- B2AsSb in P-4m2: hybrid DFT (HSE06) calculated band gap 1.43 eV
- AuAl₂ in Fm3̄m, lattice fixed to that of AuIn₂: DFT (r2SCAN) calculated band gap 0.00 eV
- rock salt MgS in Fm3̄m: DFT (PBEsol) calculated band gap 2.73 eV
- HfZrC₂ in P6̄m2: optB88-vdW calculated band gap 0.00 eV
- 6H-SiC in P63mc, started as P63mc (form 1): GFN1-xTB (tight binding) calculated band gap 2.27 eV; vs experimental value: band gap 2.86 eV (α (mainly 6H), 298 K)
- HfMoC in P3m1: DFT (PBEsol) calculated band gap 0.00 eV
- zinc blende CdTe in F4̄3m: DFT (LDA) calculated band gap 0.68 eV; vs experimental value: band gap 1.5 eV (zinc blende)
- chalcopyrite LiGaSe₂: PBE0 calculated band gap 3.90 eV; vs experimental value: band gap 3.3 eV (powder, diffuse reflectance)
- α-MgH₂: GW (G0W0@PBE) calculated band gap 5.66 eV
- zinc blende ZnSe, +3% biaxial strain parallel to (110), zero out-of-plane strain: WC calculated band gap 0.88 eV; vs experimental value: unstrained ZnSe (F-43m): band gap 2.58 eV (298 K)
- Li₂PtCl₆ in Fm3̄m: DFT (PBE) calculated band gap 1.57 eV
- SnSiO₄ in Cmmm, lattice fixed to that of SnGeO₄: DFT (PBEsol) (remark: doubtful) calculated band gap 1.06 eV
- LaYO₃ in P3m1, at 3 GPa: WC calculated band gap 4.02 eV
- ZB GaAs, (001)-plane biaxial strain: +1.5%: DFT (PBE) calculated band gap 0.25 eV; vs experimental value: unstrained GaAs (F-43m): band gap 1.43 eV (bulk)
- 2H-AlN, (101̄0)-plane biaxial strain: +1%: HSE06+D3(BJ) calculated band gap 5.45 eV; vs experimental value: unstrained AlN (hexagonal, P63mc): band gap 6.0 eV
- C15 ZrMo2 in Fd-3m: DFT (PBE) calculated band gap 0.00 eV; vs experimental value: band gap 0 eV (Laves, a metal, no gap)
- SnSi₃ in P4̄m2, (001)-plane biaxial strain: +0.75%: DFT (PBEsol) calculated band gap 0.19 eV
- CoGa₃ in P4/mmm, lattice fixed to that of CoAl₃: vdW-DF-C09 calculated band gap 0.00 eV; vs experimental value: unstrained CoGa3 (tetragonal, P42/mnm): band gap 0 eV (a metal, no gap)
- BaMg₂Sb₂ in P3̄m1, (0001)-plane biaxial strain: +1.6%: DFT (PBEsol) calculated band gap 0.75 eV
- rock salt TiN in Fm3̄m, under uniaxial strain of -2.4% in the [110] direction: DFT (r2SCAN) calculated band gap 0.00 eV; vs experimental value: unstrained TiN (rock-salt (B1), Fm-3m): band gap 0 eV (a metal, no gap)
- Al₄AsP₃ in P4̄m2: DFT (LDA) calculated band gap 1.35 eV
- Li₂CaSiO₄ in I4̄2m: HSE06@PBE calculated band gap 7.21 eV
- wurtzite LiI, sheared by +1.5% between the [112̄0] and [0001] axes: BLYP calculated band gap 4.34 eV; vs experimental value: LiI (P63mc): optical gap 6.12 eV (film, exciton spectrum)
- tiemannite (HgSe), at 2 GPa: AM05 calculated band gap 0.00 eV; vs experimental value: HgSe (F-43m) at ambient pressure: band gap 0.0 eV (zero-gap material)
- AlCl₃ in R3̄c: HSE06@PBE calculated band gap 4.79 eV
- ScGaN₂ in R3̄m: DFT (PBEsol) calculated band gap 1.39 eV
- zinc blende AlAs in F4̄3m, at 0.5 GPa: hybrid DFT (HSE06) calculated band gap 2.12 eV; vs experimental value: AlAs (F-43m) at ambient pressure: band gap 2.16 eV
- RuIr in P4/mmm, on the lattice of NbIr: DFT (r2SCAN) calculated band gap 0.00 eV
- BN in F4̄3m, (001)-plane biaxial strain: -0.5%: PBEsol+D3(BJ) calculated band gap 4.35 eV; vs experimental value: unstrained BN (zincblende, F-43m): band gap 6.4 eV (300 K)
- Na in Im-3m, at 4 GPa: LDA (VWN) calculated band gap 0.00 eV; vs experimental value: Na (bcc, Im-3m) at ambient pressure: band gap 0 eV (a metal, no gap)
- HfTiN₂ in R3m, lattice fixed to that of HfZrN₂: hybrid DFT (HSE06) calculated band gap 0.00 eV
- CaRh₂Ge₂ in I4/mmm: WC calculated band gap 0.00 eV